Computed values

PET-MAD-S 1.6 (machine-learned potential) run on AlBaSiH [#156], -0.8% isotropic strain within the (0001) plane (remark: without LO-TO splitting) finished: highest optical phonon frequency at Γ = 1290 cm-1
SevenNet-0 (machine-learned potential) run on Y2NiAlO6 [R-3] (remark: without LO-TO splitting) finished: highest optical phonon frequency at Γ = 592 cm-1
PBEsol run on PdCd3 [Pm-3m], +3% uniaxial strain along [001], other dimensions held (remark: without LO-TO splitting) finished: highest optical phonon frequency at Γ = 149 cm-1
PET-OMAD-S+D3(BJ) (machine-learned potential) run on Ga2TeSe [P-6m2] (remark: without LO-TO splitting) finished: highest optical phonon frequency at Γ = 298 cm-1
PBEsol run on zincblende zinc sulfide (remark: without LO-TO splitting) finished: highest optical phonon frequency at Γ = 280 cm-1 [lab value: highest zone-centre phonon 277 cm⁻¹ (Raman scattering at room temperature)]
PET-OMAD-S (machine-learned potential) run on Al2Ga [#164], uniaxial strain ε = +1.5% along [0001] (remark: without LO-TO splitting) finished: highest optical phonon frequency at Γ = 263 cm-1
LDA run on Rb2Te [P63/mmc], at 1.5 GPa (remark: without LO-TO splitting) finished: highest optical phonon frequency at Γ = 127 cm-1
PBE+D3(BJ) run on tetragonal tin monoxide, under biaxial strain of +3% in the (001) plane, other dimensions fixed (remark: without LO-TO splitting) finished: highest optical phonon frequency at Γ = 396 cm-1
PET-MAD-S 1.6 (machine-learned potential) run on Sn4C9Si3 [#156] (remark: without LO-TO splitting) finished: highest optical phonon frequency at Γ = 1153 cm-1
LDA run on ZnCdTe2 [P-4m2], +3.6% biaxial strain in the (001) plane, other dimensions held (remark: without LO-TO splitting) finished: highest optical phonon frequency at Γ = 160 cm-1
MACE-MPA-0 (machine-learned potential) run on Ti3PtSi4 [#38] (remark: without LO-TO splitting) finished: highest optical phonon frequency at Γ = 297 cm-1
PET-OMat-S (machine-learned potential) run on MoWS4, freestanding sheet, +6% in-plane uniaxial strain perpendicular to the shortest lattice vector (remark: without LO-TO splitting) finished: highest optical phonon frequency at Γ = 435 cm-1
PET-MAD-S 1.6 (machine-learned potential) run on half-Heusler zirconium nickel tin [#216], -1% isotropic strain within the (001) plane (remark: without LO-TO splitting) finished: highest optical phonon frequency at Γ = 227 cm-1
PBE run on WC-type niobium nitride (remark: without LO-TO splitting) finished: highest optical phonon frequency at Γ = 520 cm-1
PET-OMat-S (machine-learned potential) run on Al3Y5N8 [#12] (remark: without LO-TO splitting) finished: highest optical phonon frequency at Γ = 683 cm-1
LDA run on γ-indium monoselenide [#160], uniaxial strain ε = -2% along [0001] (remark: without LO-TO splitting) finished: highest optical phonon frequency at Γ = 229 cm-1 [lab value: unstrained InSe (gamma (layered), R3m): highest zone-centre phonon 227 cm⁻¹ (Raman)]
PBEsol run on magnesium silicon arsenide [#33] (remark: without LO-TO splitting) finished: highest optical phonon frequency at Γ = 401 cm-1
MACE-MPA-0 (machine-learned potential) run on SnCoLa2O6 [#225] (remark: without LO-TO splitting) finished: highest optical phonon frequency at Γ = 727 cm-1
rev-vdW-DF2 run on Pt3TeSe5 [#157] (remark: without LO-TO splitting) finished: highest optical phonon frequency at Γ = 202 cm-1
MACE-MPA-0 (machine-learned potential) run on Fe3VN [#123] (remark: without LO-TO splitting) finished: highest optical phonon frequency at Γ = 557 cm-1
LDA run on KGeI3 [Pm-3m] (remark: without LO-TO splitting) finished: highest optical phonon frequency at Γ = 99 cm-1
PBEsol run on CaCd2P2 [P-3m1], at 1.5 GPa (remark: without LO-TO splitting) finished: highest optical phonon frequency at Γ = 261 cm-1
PET-OMat-S (machine-learned potential) run on Li6CSe [P-6m2] (remark: without LO-TO splitting) finished: highest optical phonon frequency at Γ = 560 cm-1
SevenNet-l3i5 (machine-learned potential) run on AlMo3 [#225] (remark: without LO-TO splitting) finished: highest optical phonon frequency at Γ = 263 cm-1